Computed values

Within EV93, AlGaBP$_3$ [Imm2] (with the lattice vectors of InAlBP$_3$) is found to have a reciprocal of the direction-averaged inverse hole effective mass of 0.295 mₑ.
HfPtO4 [Cmmm] (started as Cmmm) was studied in HSE06+D3, where its computed energy gap equals 2.21 eV.
Within r²SCAN, InSbCl$_6$ [C2/m] is found to have a reciprocal of the direction-averaged inverse hole effective mass of 1.070 mₑ.
HfZrS$_3$Se [Cm] was studied in r2SCAN+D3(BJ), where its computed minimum vertical band gap equals 0.947 eV.
Measurements on W (Im-3m) find a volume of 15.85 Å³/atom (298 K, diffraction). Within EAM (force field), W is found to have a volume per atom of 15.5 Å³ per atom.
Ge$_5$Sn [Cmmm] was studied in r²SCAN, where its density of states N(E) averaged over approximately E$_F$ ± 0.2 eV equals 0.433 states/eV per atom.
Ga$_2$Mg$_2$O$_5$ [P6$_3$/mmc] was studied in GGA-PBEsol, where its stiffness matrix element C33 equals 260.4 GPa, its stiffness matrix element C44 equals 45.80 GPa, its median photon energy of the optical transitions equals 8.806 eV, its Poisson's ratio (Voigt–Reuss–Hill average) equals 0.370, its longitudinal wave velocity of the polycrystalline aggregate equals 7.002 km s⁻¹ and its speed of sound (shear waves, polycrystal) equals 3.176 km s⁻¹.
SrCaCu2Al6 [Amm2] was studied in r2SCAN+rVV10, where its enthalpy of formation equals -0.31 eV atom⁻¹.
AlLiTl$_2$H$_6$ [Fm$\bar{3}$m] was studied in HSE06, where its electron band mass equals 0.27 mₑ.
Within vdW-DF3-opt2, YNbCN [P-6m2] is found to have a density of states N(E) averaged over approximately E$_F$ ± 0.2 eV of 0.427 states/eV per atom.
Within HSE06, W$_5$Ti$_4$ [P$\bar{3}$m1] (+1% biaxial strain parallel to (10$\bar{1}$0)) is found to have a computed energy gap of 0.00 eV.
SnCa$_2$I$_6$ [R$\bar{3}$m] was studied in HSE06, where its computed energy gap equals 2.70 eV.